DFT results

Task: estimate the r2SCAN+U result for monoclinic CrVO₃F (No. 4).
Answer: enthalpy of formation -2.56 eV atom⁻¹

As measured, TlCl (Pm-3m) has a formation enthalpy of -204.9 kJ/mol (298 K).
Task: estimate the r2SCAN+rVV10 result for TlCl (P63/mmc).
Answer: enthalpy of formation -1.16 eV atom⁻¹

Q: What does DFT (r2SCAN) give for monoclinic BiCdO₂Cl (No. 11)?
A: The enthalpy of formation is -1.35 eV atom⁻¹.

Task: estimate the DFT (r2SCAN) result for orthorhombic lithium vanadium oxide LiV₄O₅ (No. 71).
Answer: enthalpy of formation -2.37 eV atom⁻¹

Q: What does DFT (r2SCAN) give for tetragonal tantalum telluride TaTe₄ (No. 124)?
A: The enthalpy of formation is -0.28 eV atom⁻¹.

Task: estimate the DFT (r2SCAN) result for triclinic Na₂ZrGe₂O₇ (No. 2).
Answer: enthalpy of formation -2.38 eV atom⁻¹

Q: What does DFT (r2SCAN) give for trigonal calcium magnesium iron fluoride CaMgFeF₆ (No. 149)?
A: The enthalpy of formation is -3.44 eV atom⁻¹.

Task: estimate the r2SCAN+rVV10 result for trigonal barium gold zinc antimonide Ba₃Au₂Zn₂Sb₄ (No. 164).
Answer: enthalpy of formation -0.85 eV atom⁻¹

Task: estimate the hybrid DFT (HSE06) result for orthorhombic SrCu₂SiSe₄ (No. 40).
Answer: enthalpy of formation -0.92 eV atom⁻¹

Q: What does DFT (r2SCAN) give for tetragonal Rb-Na-Au compound RbNaAu (No. 129)?
A: The enthalpy of formation is -0.22 eV atom⁻¹.

Task: estimate the r2SCAN+D4 result for orthorhombic GeNCl (No. 31).
Answer: enthalpy of formation -0.53 eV atom⁻¹

Q: What does PBE+D3 give for (S2Cl2)(POCl3) (P1)?
A: The enthalpy of formation is -0.74 eV atom⁻¹.

Task: estimate the r2SCAN+rVV10 result for hexagonal Cs-Na-Bi compound Cs₂NaBi₃ (No. 194).
Answer: enthalpy of formation -0.48 eV atom⁻¹

Task: estimate the DFT-PBE result for Ca2Pt3O8 (R-3m).
Answer: enthalpy of formation -1.19 eV atom⁻¹

In experiments on Li2S (Fm-3m), the formation enthalpy is -441.4 kJ/mol (298.15 K).
Q: What does DFT (r2SCAN) give for tetragonal lithium sulfide Li₂S (No. 129)?
A: The enthalpy of formation is -1.42 eV atom⁻¹.

Q: What does DFT (r2SCAN) give for hexagonal Y-Mn-Fe compound YMn₃Fe₂ (No. 191)?
A: The enthalpy of formation is 0.06 eV atom⁻¹.

When ZnMoO4 (P-1) is measured, the formation enthalpy is -1139.7 kJ/mol.
Task: estimate the r2SCAN+D4 result for rhombohedral zinc molybdenum oxide ZnMoO₄ (No. 148).
Answer: enthalpy of formation -1.93 eV atom⁻¹

Task: estimate the r2SCAN+U result for CeNb2O6 (Pmma).
Answer: enthalpy of formation -3.27 eV atom⁻¹

Experimentally, LiAlH4 (P21/c) has a formation enthalpy of -120 kJ/mol, or -0.2 eV/atom (298 K, thermochemical tables).
Task: estimate the DFT (r2SCAN) result for trigonal lithium aluminum hydride LiAlH₄ (No. 152).
Answer: enthalpy of formation -0.19 eV atom⁻¹

Q: What does DFT (r2SCAN) give for Mg2Mo3O8 (P3m1)?
A: The enthalpy of formation is -2.36 eV atom⁻¹.

Task: estimate the DFT (r2SCAN) result for tetragonal strontium cobalt manganese oxide Sr₂CoMnO₆ (No. 139).
Answer: enthalpy of formation -2.25 eV atom⁻¹

Task: estimate the DFT-PBE result for tetragonal copper sulfide Cu₃S₄ (No. 81).
Answer: enthalpy of formation -0.10 eV atom⁻¹

Q: What does r2SCAN+rVV10 give for monoclinic MnGeTe₃ (No. 9)?
A: The enthalpy of formation is -0.18 eV atom⁻¹.

Task: estimate the DFT (r2SCAN) result for cubic Hf-Ir-Cu compound HfIr₂Cu (No. 225).
Answer: enthalpy of formation -0.52 eV atom⁻¹

Task: estimate the r2SCAN+rVV10 result for monoclinic La₂InSe₄Br (No. 12).
Answer: enthalpy of formation -1.78 eV atom⁻¹

Task: estimate the r2SCAN+rVV10 result for rhombohedral sodium copper nickel fluoride NaCuNiF₆ (No. 148).
Answer: enthalpy of formation -2.22 eV atom⁻¹

Q: What does DFT (r2SCAN) give for hexagonal Fe-Pt compound Fe₃Pt (No. 194)?
A: The enthalpy of formation is -0.12 eV atom⁻¹.

Q: What does DFT (r2SCAN) give for orthorhombic Li₃O₃(O₂)₂ (No. 44)?
A: The enthalpy of formation is -0.81 eV atom⁻¹.

Task: estimate the r2SCAN+D4 result for P2NCl7 (C2/m).
Answer: enthalpy of formation -0.76 eV atom⁻¹

Q: What does r2SCAN+D4 give for tetragonal La₃Bi₅O₈Te₄ (No. 99)?
A: The enthalpy of formation is -1.87 eV atom⁻¹.

Task: estimate the DFT (r2SCAN) result for orthorhombic Hf-Ni-Au compound HfNi₃Au₂ (No. 36).
Answer: enthalpy of formation -0.31 eV atom⁻¹

In experiments on K4P2O7 (phase not stated), the formation enthalpy is -2.553 eV/atom.
Task: estimate the DFT (r2SCAN) result for K4P2O7 (P63/mmc).
Answer: enthalpy of formation -2.42 eV atom⁻¹